First-principles data

Q: What does r2SCAN+rVV10 give for Ge$_{2}$MoO$_{7}$ [No. 24]?
A: The mean atomic volume is 14.7 A^3/atom.

Q: What does r2SCAN give for InPdF$_{5}$ [No. 4]?
A: The mean atomic volume is 14.1 A^3/atom.

Task: estimate the r2SCAN+U+rVV10 result for CrInBr$_{7}$ [No. 2].
Answer: mean atomic volume 29.5 A^3/atom

Q: What does r2SCAN give for Cu$_{4}$Li$_{22}$O$_{13}$ [No. 12]?
A: The mean atomic volume is 8.7 A^3/atom.

Task: estimate the r2SCAN result for ZrGa$_{2}$O$_{5}$ [No. 63].
Answer: mean atomic volume 12.1 A^3/atom

Q: What does r2SCAN+rVV10 give for NiBi$_{2}$SiS$_{6}$ [No. 2]?
A: The mean atomic volume is 24.1 A^3/atom.

Task: estimate the r2SCAN+U+rVV10 result for Cu$_{9}$Si$_{12}$CO$_{32}$F$_{6}$ [No. 2].
Answer: mean atomic volume 12.4 A^3/atom

Task: estimate the r2SCAN result for InZn$_{2}$AsN$_{4}$ [No. 82].
Answer: mean atomic volume 12.4 A^3/atom

Task: estimate the r2SCAN result for calcium ferrite-type Sc$_{2}$SrO$_{4}$.
Answer: mean atomic volume 12.5 A^3/atom

Task: estimate the r2SCAN result for Sn$_{2}$ZrO$_{4}$ [No. 139].
Answer: mean atomic volume 14.8 A^3/atom

Q: What does r2SCAN+U give for IrTiMnO$_{6}$ [No. 162]?
A: The mean atomic volume is 9.9 A^3/atom.

Q: What does r2SCAN give for VNbTi$_{2}$ZrN$_{5}$ [No. 160] (spin-unpolarized)?
A: The mean atomic volume is 10.1 A^3/atom.

When NaOH (P21/m) is measured, the volume is 10.98 Å³/atom (diffraction).
Q: What does r2SCAN give for NaOH [No. 57]?
A: The mean atomic volume is 9.5 A^3/atom.

Q: What does r2SCAN+rVV10 give for MoSbO5 [P21/c]?
A: The mean atomic volume is 11.4 A^3/atom.

Q: What does r2SCAN+rVV10 give for Ba$_{4}$Ti$_{3}$SiB$_{8}$O$_{24}$ [No. 167]?
A: The mean atomic volume is 11.6 A^3/atom.

Task: estimate the r2SCAN result for Cu$_{2}$Y$_{2}$S$_{3}$ [No. 166].
Answer: mean atomic volume 18.0 A^3/atom

In the lab, HgSe (F-43m) shows a volume of 27.98 Å³/atom (diffraction).
Task: estimate the r2SCAN+rVV10 result for zinc-blende HgSe [F-43m].
Answer: mean atomic volume 29.0 A^3/atom

Q: What does r2SCAN give for Cu$_{3}$Ni$_{3}$Te [No. 12]?
A: The mean atomic volume is 13.9 A^3/atom.

Experimentally, BaCoF4 (Cmc21) has a volume of 15.11 Å³/atom (296 K, diffraction).
Task: estimate the r2SCAN+U result for BaCoF4 [Cmc21].
Answer: mean atomic volume 14.9 A^3/atom

Task: estimate the r2SCAN+U result for VMnSrO$_{5}$ [No. 15].
Answer: mean atomic volume 13.0 A^3/atom

Task: estimate the r2SCAN+rVV10 result for BiCdNa$_{2}$KO [No. 63].
Answer: mean atomic volume 24.7 A^3/atom

Q: What does r2SCAN give for BeBP$_{3}$ [No. 109]?
A: The mean atomic volume is 13.9 A^3/atom.

Task: estimate the r2SCAN+U result for ZrScCoO$_{5}$ [No. 99].
Answer: mean atomic volume 13.6 A^3/atom

Task: estimate the r2SCAN result for CaMg3Nb5 [C2/m].
Answer: mean atomic volume 21.9 A^3/atom

Q: What does r2SCAN+U give for Cu2O(O2) [C2/c]?
A: The mean atomic volume is 10.0 A^3/atom.

Q: What does r2SCAN+U give for Fe$_{5}$O$_{8}$ [No. 2]?
A: The mean atomic volume is 10.2 A^3/atom.

Task: estimate the r2SCAN result for Ga$_{5}$Sc$_{3}$O$_{12}$ [No. 230].
Answer: mean atomic volume 10.7 A^3/atom

Task: estimate the r2SCAN result for Bi2ZrO6 [P312].
Answer: mean atomic volume 14.6 A^3/atom

Q: What does r2SCAN+U+rVV10 give for CrMoF7 [P-1]?
A: The mean atomic volume is 12.5 A^3/atom.

Task: estimate the r2SCAN result for HfIn$_{2}$O$_{5}$ [No. 14].
Answer: mean atomic volume 12.5 A^3/atom

Q: What does r2SCAN give for EuCs$_{2}$O$_{2}$ [No. 2]?
A: The mean atomic volume is 35.4 A^3/atom.

Task: estimate the r2SCAN result for orthorhombic Ca$_{2}$Si.
Answer: mean atomic volume 27.5 A^3/atom